Calculated properties

With MACE-MPA-0 (machine-learned potential), we obtain for C15 CaAl$_2$ a longitudinal sound speed in the polycrystalline material of 6.728 km/s, an aggregate shear-wave velocity V$_S$ of 4.085 km/s and a Θ$_D$ (elastic) of 485.7 K.

Calculations on Ga4Sb3P (space group P-43m) (on the lattice of Ga4As3P) with SevenNet-0 (machine-learned potential) yield a longitudinal sound speed in the polycrystalline material of 4.527 km/s, an aggregate shear-wave velocity V$_S$ of 1.312 km/s and a Θ$_D$ (elastic) of 156.8 K.

As measured, NbC (Fm-3m) has a Debye temperature of 637 K (NaCl type, 298 K, diffraction, X-ray Debye-Waller factors). With PET-OMAD-S (machine-learned potential), we obtain for rock-salt NbC (space group Fm$\bar{3}$m) a longitudinal sound speed in the polycrystalline material of 7.492 km/s, an aggregate shear-wave velocity V$_S$ of 4.118 km/s and a Θ$_D$ (elastic) of 613.9 K.

With PET-OMAD-S (machine-learned potential), we obtain for NaGe$_3$ (space group Pm$\bar{3}$m) a longitudinal sound speed in the polycrystalline material of 3.845 km/s, an aggregate shear-wave velocity V$_S$ of 1.927 km/s and a Θ$_D$ (elastic) of 242.2 K.

Experiment gives unstrained GaSb (zincblende, F-43m) a Debye temperature of 266 K (300 K). Calculations on GaSb (space group F-43m) (on the lattice of InSb) with PET-OMAD-S (machine-learned potential) yield a longitudinal sound speed in the polycrystalline material of 3.423 km/s, an aggregate shear-wave velocity V$_S$ of 2.261 km/s and a Θ$_D$ (elastic) of 226.1 K.

With GFN1-xTB (tight binding), we obtain for 2H-SiGe a longitudinal sound speed in the polycrystalline material of 5.918 km/s, an aggregate shear-wave velocity V$_S$ of 3.249 km/s and a Θ$_D$ (elastic) of 378.4 K.

In the lab, CdSe (P63mc) shows a longitudinal speed of sound of 3.86 km/s (single crystal, 300 K, piezoelectrically active mode), a transverse speed of sound of 1.54 km/s (300 K) and a Debye temperature of 181 K. With PET-OMAD-S (machine-learned potential), we obtain for sphalerite-type CdSe a longitudinal sound speed in the polycrystalline material of 3.543 km/s, an aggregate shear-wave velocity V$_S$ of 1.615 km/s and a Θ$_D$ (elastic) of 178.2 K.

As measured, Rh (Fm-3m) has a longitudinal speed of sound of 6194 m/s, or 6.194 km/s (fcc), a transverse speed of sound of 3.47 km/s and a Debye temperature of 512 K (compiled low-temperature limit). With PET-MAD-S 1.6 (machine-learned potential), we obtain for face-centered cubic Rh a longitudinal sound speed in the polycrystalline material of 5.916 km/s, an aggregate shear-wave velocity V$_S$ of 3.444 km/s and a Θ$_D$ (elastic) of 474.8 K.